- V6WPd (I4/mmm): r²SCAN D(E) averaged from about 0.2 eV below to about 0.2 eV above E_F 0.767 states/eV per atom, G_Hill 82.71 GPa, isotropic Young's modulus in the Voigt–Reuss–Hill (VRH) scheme 220.3 GPa, elastic stiffness constant C11 327.5 GPa, elastic stiffness constant C12 174.3 GPa, elastic stiffness constant C13 154.9 GPa
- C₂₂H₃₂Se₄ (P-1): HSE06+D3(BJ) (remark: doubtful: it includes the strain energy of another functional's geometry) formation energy -0.06 eV per atom
- Ge₄SO₇ (R3): r²SCAN atomic volume 10.0 Å³/atom
- MgCdSeTe (R3m), +2% biaxial strain in the (10-10) plane, other dimensions held: GGA-PBEsol strain energy 6.513 meV per atom, mean in-plane stress (negative in compression) 1.772 GPa
- NbCo₂NiSi₅ (P3m1), under uniaxial strain of +1% in the [1-100] direction: PET-MAD-S 1.6 (machine-learned potential) atomic volume 13.5 Å³/atom
- 4H-ZnS (P63mc), -3% uniaxial strain along [1-100], other dimensions held: r²SCAN strain energy 7.598 meV per atom, stress along the uniaxial loading direction (positive for tension) -4.038 GPa
- MnO4 (P2/m), spins alternating (100) planes: rev-vdW-DF2 D(E) averaged from about 0.4 eV below to about 0.4 eV above E_F 0.690 states/eV per atom, maximum local spin moment 1.088 Bohr magnetons, energy difference ΔE with respect to the ferromagnetically initialised state 36.17 meV per Mn atom
- NaAu₂PO₄ (I-42m): r²SCAN reflectivity at 589 nm 16.29 %, refractive index at 589 nm 2.296, extinction coefficient κ (λ = 589 nm) 0.327, refractive index at 193 nm 1.726, extinction coefficient κ (λ = 193 nm) 0.736
- CdAuP (P6₃/mmc): TM formation energy 0.17 eV per atom
- MgIn₂ (I4/mmm), under uniaxial strain of +3% in the [110] direction: DFT-LDA D(E) averaged from about 0.2 eV below to about 0.2 eV above E_F 0.422 states/eV per atom, average Fermi velocity 11.38 10⁵ m/s, strain energy 0.411 meV per atom, stress along the uniaxial loading direction (positive for tension) 0.659 GPa
- Y₃C (R-3m): r²SCAN lattice constant a 3.600 Å, unit-cell parameter c 27.55 Å, density ρ 4.489 g/cm³, mean nearest-neighbour distance 2.759 Å, minimum distance from Y to its nearest neighbors 2.479 Å, d_max from Y to its first coordination shell 3.851 Å
- Pb₂Zr₃O₈ (C2/m): HSE minimum distance from O to its nearest neighbors 2.065 Å, d_max from O to its first coordination shell 2.324 Å
- C18H10Cl2 (P-1), at 6 GPa: HSE06+D3(BJ) (remark: doubtful: the cell isn't fully relaxed) atomic volume 8.3 Å³/atom; vs experiment: C18H10Cl2 (P-1) at ambient pressure: volume 10.80 Å³/atom (293 K, diffraction)
- Cu₃Bi (Pmmn): r²SCAN density ρ 10.28 g/cm³, mean nearest-neighbour distance 2.561 Å, lattice constant a 4.175 Å, lattice constant b 5.413 Å, unit-cell parameter c 5.712 Å, average Bi-site bond length (12 nearest neighbors) 2.986 Å
- Cu₂CdO₄ (I4₁/a): SevenNet-l3i5 (machine-learned potential) formation energy -0.69 eV per atom
- C₆H₈FNSe₂ (P4₁): rVV10 lowest zone-center optical phonon frequency (negative if imaginary) 21.89 cm-1